Calculated properties

Formula	Symmetry	Case	experimental value	Method	Remark	Result
B2AlP2N	P3m1	-	-	PBEsol	-	calculated E_gap 0.0 eV
ordered W₀.₅Mo₀.₅SeTe	P6̄m2	ε_biax = -0.75% in the (0001) plane	-	PBE+D3(BJ)	without LO-TO splitting	highest-frequency Γ mode without LO–TO splitting 339 cm^-1
SrBiSi2	P4/mmm	at 0.5 GPa	-	PBE	-	density of electronic states g(E) within roughly 0.2 eV on either side of the Fermi level 0.612 states/eV per atom
ordered Ga₀.₅Al₀.₅P	P3m1	-	-	PBE	without LO-TO splitting	highest-frequency Γ mode without LO–TO splitting 428 cm^-1
Ir	-	-	C44 256 GPa (single crystal, 300 K)	PBE	-	elastic stiffness c44 254.7 GPa
GaN	P6̄m2	-	GaN (P63mc): Poisson's ratio 0.183 (298 K)	LDA	-	elastic stiffness c33 37.63 GPa; elastic stiffness c44 19.02 GPa; Poisson's ratio from the Hill-averaged bulk and shear moduli 0.300
ordered InTe₀.₅S₀.₅	Fmmm	ε_biax = +2% in the (100) plane	-	r2SCAN	-	strain energy 3.106 meV/atom; average in-plane stress (tensile positive) 0.830 GPa
ZrTe₂	P3̄m1	under 2 GPa pressure	-	PBE+D3(BJ)	-	ΔV/V -4.738 %